DFT results

* ScPtNi2 (P4/mmm), at 10 GPa: HSE12 average volume per atom 13 Å3/atom
* rhombohedral Mg2YNbO6 (R3): GGA-PBEsol lowest Γ-point phonon frequency excluding acoustic modes (imaginary reported as negative) 170.6 1/cm, mean electronic dielectric constant ε_∞ 4.387, isotropically averaged refractive index n(λ → ∞) 2.095, n_e − n_o -0.047
* tetragonal ordered Sn0.125Ge0.25Si0.625 (P-42m): GFN1-xTB (tight binding) average volume per atom 24 Å3/atom
* Sc3SeO2 (Immm): GGA-PBEsol lowest Γ-point phonon frequency excluding acoustic modes (imaginary reported as negative) -136.9 1/cm
* trigonal Bi4As2Se3 (P-3m1), ε = -3% along [1-100], all other strain components zero: HSE06+D3 (remark: without LO-TO splitting) highest phonon wavenumber at q = 0 (without LO–TO splitting) 192 1/cm
* Sr2CrNbO6 (C2/m), +2% uniaxial strain along [010]: PBEsol+DMFT (remark: not the ground state) maximum long-time d-shell magnetic moment in the paramagnetic phase 2.885 μB, highest instantaneous on-site magnetic moment of the d electrons 3.043 μB
* tetragonal La2PTe (P4/mmm), same cell size and shape as La2AsTe: MS0 DOS near E_F (about ±0.2 eV) 0.379 states/eV per atom, ⟨v_F⟩ 6.925 10⁵ m/s
* MnCo4Ga3 (R-3m), -1.2% biaxial strain in the (0001) plane: r²SCAN lowest Γ-point phonon frequency excluding acoustic modes (imaginary reported as negative) 141.7 1/cm
* Al3B2P5 (R3m): PET-MAD-S 1.6 (machine-learned potential) elastic modulus C44 59.84 GPa, VRH Poisson's ratio 0.223, empirically estimated Vickers hardness 9.918 GPa, v_L (polycrystal) 8.545 km s⁻¹, transverse elastic wave velocity in the polycrystal 5.105 km s⁻¹, Debye temperature from elastic wave velocities 654.7 K
* tetragonal AgCu2AuSn2 (I4mm): PET-OMat-S (machine-learned potential) average volume per atom 19 Å3/atom
* monoclinic BiSeBr (bismuth selenobromide) (P21/m): HSE06+D3 computed smallest direct gap 2.338 eV; vs experiment: BiSeBr (Pnma): smallest direct gap 1.54 eV (film, room-temperature photoluminescence peak)
* BeZn4S3Te2 (R3m), +2% biaxial strain in the (10-10) plane: r2SCAN+D3(BJ)-ATM average volume per atom 22 Å3/atom
* orthorhombic Mn3Co5RuBi3 (Imm2): GGA-PBEsol average volume per atom 14 Å3/atom
* monoclinic Ca2Fe3CoSi2P2 (C2): GGA-PBEsol formation enthalpy -0.8 eV per atom
* tetragonal Ti2Ru4NiAl3 (P4mm): PET-OMat-S (machine-learned potential) lowest Γ-point phonon frequency excluding acoustic modes (imaginary reported as negative) 69.93 1/cm
* trigonal CsCu3Se2 (P-3m1): GGA-PBEsol average volume per atom 29 Å3/atom
* orthorhombic ordered Ga0.8Al0.2Sb0.6As0.4 (Imm2): SevenNet-0 (machine-learned potential) average volume per atom 27 Å3/atom
* tetragonal BeCdSe2 (P-4m2), same cell size and shape as BeZnSe2: LDA computed bandgap 1.8 eV
* trigonal ordered W0.75Mo0.25S0.75Se1.25 (P3m1), ε_biax = -2% in the (0001) plane: rVV10 lowest Γ-point phonon frequency excluding acoustic modes (imaginary reported as negative) 15.78 1/cm
* cubic ScPdAuSn (F-43m): GGA-PBEsol formation enthalpy -0.8 eV per atom
* monoclinic Mo3TaSe6Te2 (P2/m): r2SCAN+rVV10 (remark: without LO-TO splitting) highest phonon wavenumber at q = 0 (without LO–TO splitting) 297 1/cm
* hexagonal NaTlS2 (P-6m2), same cell size and shape as NaTlSe2: SCAN computed bandgap 0.7 eV
* hexagonal HoCo3B2 (P6/mmm), ε_[11-20] = +1.5%, uniaxial: HSE largest on-site spin moment 3.961 μB; vs experiment: unstrained HoCo3B2 (phase not stated): ordered moment 5.08 μB (for Ho, 4.5 K, neutron diffraction)
* tetragonal MgZr2Rh (P4mm): MS-B86bl formation enthalpy -0.4 eV per atom